Computed values

Q: What does TASK give for Sr substituting for K in KAuH3 (I4/mmm) (1 in 8) (remark: doubtful)?
A: The net magnetic moment of the simulation cell (spin only) is 0.468 Bohr magnetons and the highest spin magnetic moment among all atomic sites is 0.024 Bohr magnetons.

Q: What does SevenNet-l3i5 (machine-learned potential) give for a neutral native tantalum interstitial (Ta_{i}) in TaWMoP3 (Pmm2, #25) (48-atom supercell, referenced to the pure elements)?
A: The ΔEf is 3.64 eV.

Q: What does GGA-PBEsol give for lead on the iridium site (PbIr) (site 2 of 2) in TaIr (Pmma, #51) (site fraction 1/12)?
A: The mean density of states in a window of roughly ±0.4 eV centred on EF is 0.725 states/eV per atom.

Task: estimate the GGA-PBEsol result for Hf substituting for La in BaLa2O4 (Fd-3m) (1 in 8) (remark: doubtful).
Answer: net magnetic moment of the simulation cell (spin only) 0.112 Bohr magnetons and highest spin magnetic moment among all atomic sites 0.009 Bohr magnetons

Task: estimate the PET-OMat-S (machine-learned potential) result for Mn2Fe3 (C2/m).
Answer: bulk modulus K 175 GPa
Experimentally, Mn2Fe3 (alloy, Fm-3m) has a bulk modulus of 123 GPa (293 K, ultrasonic pulse-echo overlap).

Task: estimate the r²SCAN result for sodium on the calcium site (NaCa) in CaNbO3 (R3c, #161) (site fraction 1/6).
Answer: a-axis lattice constant 5.589 angstrom, unit-cell parameter c 13.64 angstrom, mean distance between the dopant and its 6 nearest neighbours 2.653 angstrom and relative variation of the volume per atom -0.862 %

Task: estimate the revTPSS result for cadmium on the indium site (CdIn) (site 2 of 2) in Mg12PtIn3 (P4/mmm, #123) (site fraction 1/6) (remark: doubtful: it includes the strain energy of another functional's geometry).
Answer: substitutional energy 0.16 eV

Q: What does HSE give for Sc2RuZn4 (P4/nmm, #129)?
A: The theoretical band gap is 0.00 eV.

Q: What does HSE give for Sr2TiSnO6 (Fm-3m, #225)?
A: The isotropic shear modulus μ (Hill approximation) is 107.2 GPa, the E_Hill is 268.1 GPa, the Hill-averaged Poisson ratio is 0.250, the polycrystalline longitudinal sound velocity is 7.468 km/s, the isotropic aggregate VS is 4.310 km/s and the Debye characteristic temperature from elastic data is 612.3 K.

Task: estimate the GGA-PBEsol result for the (0001) surface of Rh (R-3m) (4.4 Å film).
Answer: surface formation energy 2.34 J m⁻²

Task: estimate the GGA-PBEsol result for a neutral vacant tin site (VSn) (site 1 of 2) in GeSi3C3Sn (P3m1, #156) (supercell size: 48 atoms) (remark: doubtful: the cell isn't fully relaxed).
Answer: mean density of states in a window of roughly ±0.4 eV centred on EF 0.178 states/eV per atom

Q: What does PET-OMat-S (machine-learned potential) give for BaSrAu6Ga4 (P6/mmm, #191)?
A: The bulk modulus K is 68 GPa.